DFT results

GeBi2S4, 2D sheet; PET-OMAD-S (machine-learned potential); mean in-plane stiffness (2D Young's modulus): 64.28 N/m
ordered Hf0.25Zr0.75O2 in No. 111, -3% (110) biaxial strain; r2SCAN+D3(BJ); lowest zone-center optical phonon frequency (negative if imaginary): -117.7 cm^-1; mean high-frequency relative permittivity: 5.073; direction-averaged n(0): 2.252
Pb4SnS4Se in No. 160, -0.8% (11-20) biaxial strain; SevenNet-l3i5 (machine-learned potential); energy relative to the unstrained structure: 0.941 meV/atom; avg. in-plane stress (+ = tension): -0.700 GPa
Ge in Ia-3, at 2 GPa; revPBE; density of states within about 0.2 eV of the Fermi energy: 0.177 states/eV per atom
La2Au2GeIn in No. 156; rSCAN; atomic volume: 25.3 A^3/atom
tetragonal WSi2 in No. 139, -1% [001] uniaxial strain; LDA (VWN); density of states within about 0.2 eV of the Fermi energy: 0.081 states/eV per atom
KZnF3 in No. 221, at the lattice parameters of KCdF3; PBEsol (remark: doubtful); m_h* (harmonic average over directions): 1.534 m_e
VSnS2Se2 in No. 156, -0.8% (0001) biaxial strain; PBE+D3(BJ); unit cell dimension a: 3.526 Å; lattice parameter c: 11.63 Å; calculated density: 5.192 g cm⁻³; average nearest-neighbor distance: 2.514 Å; minimum first-shell coordination distance d_min of Se: 2.554 Å; longest Se bond length in the first coordination shell: 2.647 Å
Mg3Zn2O5 in R-3m, -4.5% biaxial strain in the (0001) plane; rigid-ion Morse (force field); atomic volume: 8.8 A^3/atom
ordered Zr0.5Ti0.5Se2 in No. 115, at 1 gigapascals; PET-OMAD-S (machine-learned potential); atomic volume: 21.7 A^3/atom; vs experiment: Zr0.5Ti0.5Se2 (P2/m) at ambient pressure: volume = 23.13 Å³/atom (diffraction)
SrCl2 in No. 58; PBEsol (remark: without LO-TO splitting); top zone-centre optical mode: 230 cm^-1
IrZrP2 in P4/nmm; PBE; atomic volume: 16.1 A^3/atom
cubic BaTiO3, Pmmm prior to relaxation; PBE+U; energy per atom referenced to the P4mm structure: 0.05 meV/atom
Mg2PBr in No. 160; PBE+D3(BJ) (remark: without LO-TO splitting); top zone-centre optical mode: 409 cm^-1
NiCuAl in No. 8, -1.2% [001] uniaxial strain; EAM (force field) (remark: doubtful: it relaxed to a cell whose proportions differ from the given one's by over 8%); atomic volume: 13.2 A^3/atom
TeMoO6 in No. 25, at 3 gigapascals; PBE; longest Te bond length in the first coordination shell: 1.930 Å; volume strain ε_V: -1.978 %
Ti2IrPdSi4 in No. 6, -1.5% [010] uniaxial strain; r2SCAN; atomic volume: 14.5 A^3/atom
hexagonal NiSe in P63/mmc; PBEsol; unit cell dimension a: 3.652 Å; lattice parameter c: 5.106 Å; calculated density: 7.750 g cm⁻³; average nearest-neighbor distance: 2.465 Å; minimum first-shell coordination distance d_min of Se: 2.465 Å; longest Se bond length in the first coordination shell: 2.465 Å; vs experiment: a = 3.67, c = 5.34 Å (NiAs type (β), X-ray powder diffraction), density = 7.2 g/cm³ (hexagonal, 298 K)
GeHfO3 in No. 221; PBE0; computed E_gap: 3.31 eV
In2GaP2As in No. 156; PET-MAD-S 1.6 (machine-learned potential); atomic volume: 24.8 A^3/atom
CoBr2, 2D sheet; PBE; net spin moment: 0.98 μB/atom
ordered Hf0.75Zr0.25O2 in No. 1; r2SCAN; effective mass of electrons: 1.98 m_e
TiMoNi3Al3 in No. 160; PET-OMat-S (machine-learned potential); C44: 45.82 GPa
BVCSi in No. 160, at the lattice parameters of BVCGe; r2SCAN+rVV10; computed E_gap: 0.00 eV